{"formula": "AgNCO", "sg": "Cmcm", "case": "Li substituting for Ag, 1 in 8", "xc": "vdW-DF", "calculated largest spacing between adjacent energy levels near the Fermi level [eV]": 2.444, "calculated energy of the lowest unoccupied state relative to the highest occupied state [eV]": 2.444, "lab value": "undoped AgNCO (Cmcm): optical gap = 4.0 eV (optical)"}
{"formula": "Ge₇Si₅", "sg": "Pm", "case": "Si_{Ge}[0] defect (site 3 of 7), 24-site supercell", "xc": "HSE", "calculated largest spacing between adjacent energy levels near the Fermi level [eV]": 1.033, "calculated energy of the lowest unoccupied state relative to the highest occupied state [eV]": 1.033}
{"formula": "CdZn₁₅S₁₀Te₆", "sg": "Cm", "case": "close dopant pair", "xc": "HSE", "calculated largest spacing between adjacent energy levels near the Fermi level [eV]": 1.119, "calculated energy of the lowest unoccupied state relative to the highest occupied state [eV]": 1.119, "defect–defect interaction energy (negative if attractive) [eV]": -0.013}
{"formula": "ZnHgCd₃S₅", "sg": "P1", "case": "Zn_{Cd}[0] defect (site 1 of 3), 30-site supercell", "xc": "optB88-vdW", "calculated largest spacing between adjacent energy levels near the Fermi level [eV]": 0.880, "calculated energy of the lowest unoccupied state relative to the highest occupied state [eV]": 0.880}
{"formula": "Sn₂Mg₂PAs₃", "sg": "C2", "xc": "GW (G0W0 from HSE06)", "calculated largest spacing between adjacent energy levels near the Fermi level [eV]": 1.552, "calculated energy of the lowest unoccupied state relative to the highest occupied state [eV]": 1.552}
{"formula": "Ag2W2O7", "sg": "P-1", "case": "V substituting for W (5-fold site), 1 in 8", "xc": "r²SCAN", "calculated largest spacing between adjacent energy levels near the Fermi level [eV]": 1.778, "calculated energy of the lowest unoccupied state relative to the highest occupied state [eV]": 0.000}
{"formula": "cadmium monosulfide (CdS)", "sg": "P1", "case": "V_{S}[0] defect (site 2 of 6), 36-site supercell", "xc": "r²SCAN", "calculated largest spacing between adjacent energy levels near the Fermi level [eV]": 1.672, "calculated energy of the lowest unoccupied state relative to the highest occupied state [eV]": 1.672, "lab value": "undoped CdS (wurtzite, P63mc): band gap = 2.5 eV"}
{"formula": "GaPSe4", "sg": "P-42c", "case": "Te substituting for Se, 1 in 32", "xc": "rVV10", "remark": "doubtful: the cell isn't fully relaxed", "calculated largest spacing between adjacent energy levels near the Fermi level [eV]": 1.075, "calculated energy of the lowest unoccupied state relative to the highest occupied state [eV]": 1.075}
{"formula": "Li9NS3", "sg": "Pm-3m", "case": "Co substituting for Li (8-fold site), 1 in 36", "xc": "GGA-PBEsol", "calculated largest spacing between adjacent energy levels near the Fermi level [eV]": 0.844, "calculated energy of the lowest unoccupied state relative to the highest occupied state [eV]": 0.844}
{"formula": "HfCs₂BrI₅", "sg": "I4mm", "xc": "DSH", "calculated largest spacing between adjacent energy levels near the Fermi level [eV]": 4.213, "calculated energy of the lowest unoccupied state relative to the highest occupied state [eV]": 4.213}
{"formula": "15R-carborundum", "sg": "R3m", "case": "Ge_{Si} defect (site 5 of 5), sublattice concentration 1/35", "xc": "HSE", "calculated largest spacing between adjacent energy levels near the Fermi level [eV]": 2.904, "calculated energy of the lowest unoccupied state relative to the highest occupied state [eV]": 2.904, "lab value": "undoped SiC (15R, R3m): band gap = 3.0 eV (indirect)"}
{"formula": "Bi₂Se₃O₁₀", "sg": "C2/c", "xc": "LAK", "calculated largest spacing between adjacent energy levels near the Fermi level [eV]": 4.306, "calculated energy of the lowest unoccupied state relative to the highest occupied state [eV]": 4.306}